Computed values

| compound | symmetry | system | method | remark | volume [Å³/atom] | experiment |
|---|---|---|---|---|---|---|
| CaF2-type iron disilicide | - | - | PBEsol | - | 12.7 | FeSi2 (P4/mmm): volume = 12.47 Å³/atom (diffraction) |
| AlB2-type ScB2 | P6/mmm | - | PET-OMat-S (machine-learned potential) | - | 10.1 | volume = 10.08 Å³/atom (diffraction) |
| ZnSiAsP | I2₁2₁2₁ | - | PBEsol | - | 19.9 | - |
| LuSc2N | R-3m | - | MS-PBEl | - | 19.4 | - |
| LiClF6 | R-3 | - | HSE06 | doubtful: it relaxed to a cell whose proportions differ from the given one's by over 8% | 14.5 | - |
| Pb₂Y | Cmcm | - | vdW-DF3-opt2 | - | 28.0 | volume = 27.77 Å³/atom (diffraction) |
| CrMn2Pd | Fm-3m | - | MACE-MPA-0 (machine-learned potential) | - | 13.9 | - |
| alpha-cristobalite silica | - | -1% biaxial strain in the (100) plane | HSE06 | - | 14.9 | unstrained SiO2 (P41212): volume = 14.40 Å³/atom (338 K, diffraction) |
| Zn₂Pt₄HfY | P6̄m2 | - | LDA | - | 17.0 | - |
| Cd₄SbAsI₂ | I4̄ | - | SCAN+rVV10 | - | 34.9 | - |
| Pd₂Ta₃ | I4/mmm | -1% biaxial strain in the (001) plane | EAM (force field) | - | 17.2 | - |
| MoNbCN | R3m | at 2.5 GPa | PBEsol | - | 10.5 | - |
| Mg₆GeO₈ | Fm3̄m | -4.5% biaxial strain in the (001) plane | PBEsol | - | 9.3 | - |
| CuAu-type copper indium sulfide | - | +1% biaxial strain in the (001) plane | r2SCAN | - | 21.4 | unstrained CuInS2 (I-42d): volume = 21.04 Å³/atom (diffraction) |
| AlSc₄N₅ | Immm | - | PBEsol | - | 10.6 | - |
| MnAg₂SbS₄ | I4̄2m | - | HSE06 | - | 24.5 | - |
| Sn₈TiHf₃ | P422 | - | PET-OMat-S (machine-learned potential) | - | 24.6 | - |
| InBi₂AsTa₄O₁₆ | P1 | - | MACE-MPA-0 (machine-learned potential) | - | 13.4 | - |
| TaRuNiCu | P-1 | - | SevenNet-0 (machine-learned potential) | doubtful: it relaxed to a cell whose proportions differ from the given one's by over 8% | 13.8 | - |
| Bi₂S₂Te | I4/mmm | - | LDA | - | 26.2 | - |
| CuRb₂Cs₃Sb₂ | R3̄m | - | SevenNet-0+D3(BJ) (machine-learned potential) | - | 39.2 | - |
| ScLuGe₂ | Amm2 | - | MACE-MPA-0 (machine-learned potential) | - | 20.5 | - |
| Al₇Pt | C2/m | - | r2SCAN | - | 15.4 | - |
| Ga₃BP₄ | R3m | -2% uniaxial strain along [0001] | PBEsol | - | 17.7 | - |